Computed values

Ba3Lu2O6 [No. 139]; DFT-r2SCAN; volume: 18.1 Å³ per atom
WNiRu3 [No. 8]; DFT-r2SCAN; volume: 13.5 Å³ per atom
wurtzite-stannite Cu2CdGeS4 [Pmn21]; DFT-r2SCAN; volume: 19.8 Å³ per atom; vs expt.: volume 19.85 Å³/atom (diffraction)
La2Pt3Hg3 [No. 38], -1.6% biaxial strain in the (001) plane; PET-OMAD-S (machine-learned potential); volume: 21.9 Å³ per atom
K2Ti4O9 (potassium tetratitanate) [No. 12], -1.2% uniaxial strain along [010]; SevenNet-l3i5 (machine-learned potential); volume: 13.8 Å³ per atom
BaHSI [No. 186]; DFT-PBEsol; volume: 32.3 Å³ per atom
Rb2ZnSnTe4 [I-42m], -1.5% uniaxial strain along [001]; DFT-r2SCAN; volume: 35.7 Å³ per atom
Pb4SSe2Te [No. 121]; PET-MAD-S 1.6 (machine-learned potential); volume: 40.4 Å³ per atom
Cd5Zn2Se7 [No. 160], +0.5% biaxial strain in the (0001) plane; SevenNet-0 (machine-learned potential); volume: 28.3 Å³ per atom
B1 cesium fluoride; DFT (LDA); volume: 24.4 Å³ per atom; vs expt.: volume 27.11 Å³/atom (diffraction)
Rb3TaSe4 [I-43m]; DFT-PBEsol; volume: 34.8 Å³ per atom
Mg5AgIn [No. 123]; GAM; volume: 23.0 Å³ per atom
1T-molybdenum disulphide, at 2 GPa; r2SCAN+D3(BJ); volume: 17.0 Å³ per atom; vs expt.: MoS2 (R3m) at ambient pressure: volume 17.68 Å³/atom (diffraction)
Pt3Cu4 [No. 160]; PET-OMat-S (machine-learned potential); volume: 13.7 Å³ per atom
Sr3CdSb2O9 [P-3m1]; PET-OMat-S (machine-learned potential); volume: 14.3 Å³ per atom
monoclinic benzene (C6H6); DFT (LDA); volume: 8.3 Å³ per atom; vs expt.: volume 8.58 Å³/atom (296 K, diffraction)
FeB-type MnB [Pnma], +0.75% biaxial strain in the (010) plane; DFT-PBEsol; volume: 8.2 Å³ per atom; vs expt.: unstrained MnB (Pnma): volume 8.58 Å³/atom (diffraction)
BaGe7P12 [No. 148], +1% biaxial strain in the (0001) plane; DFT-PBEsol; volume: 21.5 Å³ per atom
TmZnAl [No. 194]; DFT-r2SCAN; volume: 20.3 Å³ per atom
SbAlPAs [No. 109]; DFT-r2SCAN; volume: 20.3 Å³ per atom
C14H24N2NiO15P4 [No. 15]; r2SCAN+rVV10; volume: 9.2 Å³ per atom; vs expt.: volume 9.56 Å³/atom (293 K, diffraction)
PbSiP2 [No. 156], -3% biaxial strain in the (0001) plane; optB88-vdW; volume: 25.8 Å³ per atom
Ag4In3Sn2Sb [No. 156]; DFT-PBEsol; volume: 23.4 Å³ per atom
SrAu2GeS4 [I222]; DFT (LDA); volume: 22.2 Å³ per atom
Pb8S5Se3 [No. 12], C2/m order with 38% unlike pairs; DFT-r2SCAN; volume: 27.7 Å³ per atom
Ti4Mo [No. 87], +1% uniaxial strain along [100]; DFT-PBEsol; volume: 16.2 Å³ per atom
C18H8N4Te2 [No. 12], -2% biaxial strain in the (001) plane; r2SCAN+D3(BJ); volume: 10.5 Å³ per atom
Au2SnBi [No. 156]; SevenNet-l3i5 (machine-learned potential); volume: 25.2 Å³ per atom
Au5Bi [No. 10]; DFT (LDA); volume: 18.5 Å³ per atom
Ti5Co4Ag [P4/mmm]; DFT-PBEsol; volume: 13.4 Å³ per atom
RuAl2 [No. 139], +2% uniaxial strain along [110]; SCAN; volume: 13.7 Å³ per atom
Ga5As4Sb [No. 166]; GFN1-xTB (tight binding); volume: 20.1 Å³ per atom